Calculated properties

PuMg2 (Fd-3m) was studied in HSE, where its calculated band gap equals 0.00 eV.

Within SevenNet-l3i5 (machine-learned potential), RbAlSe2O8 (P-3m1, trigonal) (remark: without LO-TO splitting) is found to have a highest zone-center phonon of 960 cm-1.

Within BEEF-vdW, intermetallic Rh3Ni3Ru2Al8 (P4/mmm, tetragonal) is found to have a density of states within about 0.4 eV of the Fermi level of 0.366 states/eV per atom.

intermetallic IrCo2 (Fd-3m, cubic) was studied in HSE, where its density of states within about 0.2 eV of the Fermi level equals 0.349 states/eV per atom, its spin polarisation near the Fermi level equals -37.25 % and its largest spin moment on one atom equals 2.118 μB.

NaFeS2 (I-42d) (on the lattice of AgFeS2) was studied in r²SCAN, where its magnetic moment equals 0.00 μB/atom.

Within GGA-PBEsol, intermetallic Ti3Rh6Fe2Ir (C2/m, monoclinic) is found to have a mean distance from the Ir site to its 12 nearest neighbours of 2.677 Å.

Within PET-OMat-S (machine-learned potential), ZrTiNi2Au2Al2 (P3m1, trigonal) is found to have an elastic constant C44 of 51.81 GPa, a Poisson's ratio (Hill average) of 0.329, a longitudinal speed of sound in a polycrystal of 4.810 km/s, a transverse speed of sound in a polycrystal of 2.429 km/s and an elastic Debye temperature of 320.8 K.

Cu2V2Se3S3 (Pm, monoclinic) (+0.75% axial strain in the [001] direction) was studied in rev-vdW-DF2, where its volume equals 17.9 Å³/atom.

Within SevenNet-0+D3(BJ) (machine-learned potential), GeSe2 (germanium diselenide) (P2_1/c, monoclinic) (remark: doubtful: it relaxed to a cell whose proportions differ from the given one's by over 8%) is found to have a volume of 26.7 Å³/atom.

intermetallic MnNi5 (P-62m, hexagonal) (-2.25% (0001) biaxial strain, out-of-plane dimension fixed) was studied in GGA-PBEsol, where its density of states within about 0.2 eV of the Fermi level equals 1.399 states/eV per atom, its spin polarisation near the Fermi level equals -11.67 %, its largest spin moment on one atom equals 2.670 μB, its energy relative to the unstrained cell equals 16.68 meV/atom and its mean in-plane stress, positive in tension equals -11.89 GPa.

Within LDA, Al7N3As3Sb (Imm2, orthorhombic) (remark: doubtful: it includes the strain energy of another functional's geometry) is found to have a formation energy of -0.70 eV/atom.

Within GGA-PBEsol, Sr2Cu2CoO2Se2 (I4/mmm, tetragonal) is found to have a lattice constant a of 3.884 Å, a lattice constant c of 19.18 Å, a density of 6.327 g/cm³ and a mean distance to the nearest neighbour of 2.322 Å. When Sr2Cu2CoO2Se2 (I4/mmm) is measured, a = 4.049, c = 18.357 Å (powder X-ray diffraction).

intermetallic PtCu4Ni2 (P-1, triclinic) was studied in PET-OMat-S (machine-learned potential), where its formation energy equals -0.05 eV/atom.

the potassium sodium aluminum germanide KNaAl2Ge2 (P4mm, tetragonal) (at 2 gigapascals) was studied in GGA-PBEsol, where its volume equals 22.0 Å³/atom.

Within GGA-PBEsol, intermetallic WPt2Al4 (R-3m, rhombohedral) is found to have a density of states within about 0.4 eV of the Fermi level of 0.617 states/eV per atom, a shear modulus (Hill average) of 73.15 GPa, a Young's modulus (Hill average) of 192.1 GPa, an elastic constant C11 of 275.8 GPa, an elastic constant C12 of 124.7 GPa and an elastic constant C13 of 113.1 GPa.

Within SevenNet-l3i5+D3(BJ) (machine-learned potential), ScSF (Pmmn) is found to have a volume of 17.7 Å³/atom.

the tungsten molybdenum sulfide W3MoS8 (Imm2, orthorhombic) was studied in HSE, where its calculated smallest direct gap equals 2.080 eV. As measured, Mo0.25W0.75S2 (alloy, P63/mmc) has a band gap of 2.27 eV (1 layer, 300 K, scanning tunnelling spectroscopy).

Within HSE06+D3, SiSe2 (silicon diselenide) (P-3m1, trigonal) (-2% axial strain in the [11-20] direction) is found to have a volume of 21.3 Å³/atom. Experimentally, unstrained SiSe2 (Ibam) has a volume of 28.25 Å³/atom (diffraction).

NbSe2 (niobium diselenide) (P6_3/mmc, hexagonal) (+3% axial strain along [1-100] at fixed cross-section) was studied in rev-vdW-DF2, where its density of states within about 0.4 eV of the Fermi level equals 0.637 states/eV per atom, its energy relative to the unstrained cell equals 7.844 meV/atom and its uniaxial stress, positive in tension equals 3.836 GPa.

Ga5Bi2AsSb2 (I-4m2, tetragonal) was studied in GGA-PBEsol, where its formation energy equals -0.06 eV/atom.

Within rev-vdW-DF2, Sn2TeSe6 (C2/m, monoclinic) is found to have a volume of 26.9 Å³/atom.

Within rev-vdW-DF2, S (C2/m) (at 2 GPa) (remark: doubtful: the gap is so narrow that the bands may be crossed or inverted) is found to have a calculated smallest direct gap of 0.899 eV.

Within r²SCAN, the lanthanum silver oxide La4AgO7 (C2/m, monoclinic) is found to have a volume of 15.7 Å³/atom.

the zirconium iron nitride Zr2FeN (P6_3/mmc, hexagonal) was studied in PBEsol+DMFT, where its largest lasting moment of a d shell in the paramagnet equals 0.688 μB, its largest instantaneous moment of a d shell equals 1.872 μB and its mass enhancement of the quasiparticles equals 1.903.